Calculated properties

Co3Ni3Sn2 [Pm]
functional: HSE06
near-Fermi-level density of states (DOS, window half-width ≈ 0.2 eV): 0.288 states/eV per atom
spin polarization near EF: -4.74 %
largest on-site spin moment: 1.878 μ_B

Ir3Al [I4/mcm], at 5 GPa
functional: LAK
V/N: 14.1 Å³/atom

BiMnO3 [C2/c], spins ferromagnetic
functional: AM05
theoretical E_gap: 0.00 eV
experimental value: BiMnO3 (monoclinic distorted perovskite, C2/c): band gap 0.9 eV (powder, soft X-ray emission and absorption)

Mg2PdAl [P6_3/mmc]
functional: HISS
lowest q = 0 optical phonon frequency ν_opt (minus sign if imaginary): 88.23 1/cm